Computed values

AlCdInO$_{4}$ (aluminum cadmium indium oxide) (space group R3m) / rev-vdW-DF2 / cell volume per atom: 12 Å³ per atom
La$_{2}$InGaO$_{6}$ (lanthanum indium gallium oxide) (space group R$\bar{3}$) / TASK (remark: doubtful) / hole eff. mass (directional harmonic avg.): 1.457 m0
PbSn$_{2}$ZnS$_{4}$ (lead tin zinc sulfide) (space group Cm) / r²SCAN-L / formation energy per atom: -0.6 eV atom⁻¹
antiperovskite SnMn$_{3}$N (space group Pm$\bar{3}$m) / DFT (LDA) / mean density of states in a window of roughly ±0.4 eV centred on E$_{F}$: 1.464 states/eV per atom / degree of spin polarisation around E$_{F}$: -12.02 % / highest spin moment of any atom: 2.364 Bohr magnetons; vs lab value: ordered moment 2.5 μB (powder, for Mn, 250 K, neutron diffraction)